compound & space group & system & functional & result & measured \\
\hline
hexagonal ScLiO$_{2}$ & No. 194 & - & HSE06 & computed lowest direct bandgap 5.317 eV & - \\
zinc-blende GaSb & F-43m & -1.2% biaxial strain in the (111) plane & HSE06 & computed lowest direct bandgap 0.863 eV & unstrained GaSb (zincblende, F-43m): band gap = 0.81 eV (4 K) \\
hexagonal GeSiC$_{2}$ & No. 187 & under 4.5 GPa & r2SCAN+rVV10 & computed lowest direct bandgap 1.735 eV & - \\
monoclinic Mg$_{4}$ZnCdS$_{6}$ & No. 12 & under 15 GPa & r2SCAN+rVV10 & computed lowest direct bandgap 2.325 eV & - \\
orthorhombic Ge$_{2}$N$_{2}$O & No. 44 & (001)-plane biaxial strain: +1.6%, cell clamped out of plane & SCAN0 & computed lowest direct bandgap 5.120 eV & - \\
6H-SiC & No. 186 & under 2.5 GPa & optB88-vdW & computed lowest direct bandgap 3.271 eV & SiC (cubic, F-43m) at ambient pressure: smallest direct gap = 6.0 eV (300 K) \\
monoclinic SnPbGe$_{4}$S$_{2}$Te$_{4}$ & No. 8 & +1.5% (001) biaxial strain & DD-PBE0 & computed lowest direct bandgap 0.794 eV & - \\
rhombohedral TiSn$_{3}$C$_{4}$ & No. 160 & - & vdW-DF-cx & computed lowest direct bandgap 1.618 eV & - \\
tetragonal LiLuS$_{2}$ & No. 141 & - & r2SCAN & computed lowest direct bandgap 2.369 eV & - \\
scheelite LuNbO$_{4}$ & No. 88 & - & r2SCAN+D3(BJ)-ATM & computed lowest direct bandgap 4.299 eV & - \\
monoclinic Ga$_{3}$PAsSb & No. 8 & same cell size and shape as Al$_{3}$PAsSb & r2SCAN & computed lowest direct bandgap 0.677 eV & - \\
monoclinic In$_{4}$BAs$_{2}$PSb$_{2}$ & No. 8 & -1.6% (001) biaxial strain & HSE12s+SOC & computed lowest direct bandgap 0.393 eV; strain energy 4.990 meV per atom; avg. in-plane stress (+ = tension) -1.915 GPa & - \\
monoclinic In$_{2}$AlGaAs$_{2}$Sb$_{2}$ & No. 6 & -1.5% (001) biaxial strain & GW (G0W0 from r2SCAN) & computed lowest direct bandgap 0.555 eV & - \\
rhombohedral Ga$_{4}$Al$_{3}$N$_{7}$ & No. 160 & - & HSE06 & computed lowest direct bandgap 3.607 eV; hole effective mass (harmonic mean over directions) 0.723 m₀ & - \\
tetragonal Ba$_{2}$InO$_{3}$Br & No. 129 & -1% (001) biaxial strain & HSE06 & computed lowest direct bandgap 3.907 eV & - \\
tetragonal Cs$_{2}$CaMgP$_{2}$ & No. 115 & - & HSE06 & computed lowest direct bandgap 2.278 eV & - \\